Simulation summary

Formula  Space group  Case  Functional  Result  experiment
K3Tl4Te4  Immm  -  r2SCAN meta-GGA  atomic volume 37.9 Å³/atom  -
scheelite-type barium tungstate  No. 88  gap: G0W0, wavelength: 450, height: 90  MPB, on r2SCAN with the gap of G0W0 from r2SCAN  minimum waveguide pitch (two guides, λ = 450 nm) 1057 nm  -
zincblende gallium antimonide  No. 216  -  HSE06 hybrid DFT  computed direct band gap 0.86 eV  band gap = 0.67 eV
Rb4CdCl6  R-3c  -  Boltzmann equation in r2SCAN  average phonon linewidth-to-frequency ratio at room temperature from the Boltzmann transport equation with r2SCAN 7.94 %  -